DFT results

Calculations on ScPtCu (Cmcm) with GGA-PBEsol yield a density of 10.48 g/cm³ and a states at Fermi level of 0.63 per eV per atom. With r²SCAN, we obtain for LaMnAsSe (Pmmn, #59) a formation energy of -1.49 eV per atom. Calculations on Lu2VW2Si4 (P21/c, #14) with GGA-PBE yield a bulk modulus of 163 GPa. With PBEsol+DMFT at 600 K with a fixed double counting, we obtain for L21 MnCo2As (double counting: fixed, kelvin: 600) a magnetic ions' share of the states at the poorer edge of the gap by DMFT, taken as 0 if there is no gap or a wide band sets it of 0.0 %. With r2SCAN+rVV10, we obtain for TlMo3Te3 (P63/m, #176) a volume of 25.8 Å³ per atom. In experiments on it, the volume is 25.20 Å³/atom (diffraction). Calculations on wolframite-type nickel(II) molybdate (temperature: 1200) with PET-OMat yield a mean linear thermal expansion from 300 K to 1200 K in dynamics under a universal potential of 13.5 10⁻⁶/K and a largest less least expansion among the cell's axes, from 300 K to 1200 K, in dynamics under a universal potential of 2.8 10⁻⁶/K. Calculations on Ba2PbFeO6 (I4mm, #107) with r²SCAN yield a volume of 14.2 Å³ per atom. Calculations on GeAs (R3m) with a learned potential, harmonic, on a structure that the potential relaxed and DFT didn't yield a lowest optical phonon at Γ (negative if imaginary) by a learned potential of 33 cm⁻¹, a highest phonon at Γ without the LO shift by a learned potential of 288 cm⁻¹, a lowest phonon among the waves that double the cell (negative if imaginary) by a learned potential of 29 cm⁻¹, a most imaginary phonon (negative, or 0 if there is none) by a learned potential of 0 cm⁻¹, a top of the phonon spectrum by a learned potential of 288 cm⁻¹ and a mean phonon frequency by a learned potential of 167 cm⁻¹. As measured, GeAs (C2/m) has a highest zone-centre phonon of 308 cm⁻¹ (single crystal, polarized Raman). Calculations on Cs3Al2F9 (P-6m2, #187) with r²SCAN yield a net magnetic moment of 0.00 μB per atom. With r²SCAN, we obtain for CsHSO3 (R3m, #160) a formation energy of -1.54 eV per atom. Calculations on Zr2VH6 (P4/nmm, #129) with r²SCAN yield a formation energy of -0.49 eV per atom. With r²SCAN, we obtain for KMgP (P4/nmm, #129) a formation energy of -0.81 eV per atom. Calculations on GeBr (P-3m1, #164) with r2SCAN+rVV10 yield a formation energy of -0.40 eV per atom. Calculations on Ru2FeSn (Fm-3m, #225) with r²SCAN yield a density of 10.58 g/cm³, an energy above competing phases of -41 meV/atom, a cohesive energy of 5.23 eV/atom and a states at Fermi level of 0.47 per eV per atom. Calculations on Li3AuS2 (P42/mcm, #132) (gap: HSE06, wavelength: 1550, thickness: 500) with r2SCAN with independent particles and HSE06's gap, at long wavelengths yield a long-wave refractive index by independent particles of 2.25 and a long-wave birefringence by independent particles of 0.001. Calculations on Li2CrH6 (P-62m, #189) with r²SCAN yield a density of 2.08 g/cm³, an energy above competing phases of 80 meV/atom and a cohesive energy of 2.46 eV/atom. With r²SCAN, we obtain for NbNiPd (Imm2) a density of 10.00 g/cm³, an energy above competing phases of 60 meV/atom, a cohesive energy of 5.35 eV/atom and a states at Fermi level of 0.66 per eV per atom. With r2SCAN+U, we obtain for Cs2MoTcCl9 (R3m, #160) a largest atomic moment of 2.01 μB and a magnetisation of 0.00 T. Calculations on CoPt2Se4 (C2/m, #12) (double counting: fixed, kelvin: 600) with PBEsol+DMFT at 600 K with a fixed double counting yield a magnetic ions' share of the states at the poorer edge of the gap by DMFT, taken as 0 if there is no gap or a wide band sets it of 0.0 %. Calculations on Cr3AlB4 (Pmmm, #47) with GGA-PBE yield a density of 5.39 g/cm³, an energy above competing phases of 3 meV/atom, a cohesive energy of 5.55 eV/atom and a states at Fermi level of 0.53 per eV per atom. Calculations on Tm(SeO3)Br (P21/m, #11) with HSE (remark: 4f levels left out) yield a theoretical band gap of 5.47 eV. With r²SCAN, we obtain for trilithium phosphide (Li3P) (Fm-3m, #225) a formation energy of -0.76 eV per atom. Calculations on Lu2CCl2 (P-3m1, #164) with HSE yield a net magnetic moment of 0.00 μB per atom. With r²SCAN, we obtain for ZrMnAl2 (P4/mmm) (no spin) a volume of 15.5 Å³ per atom.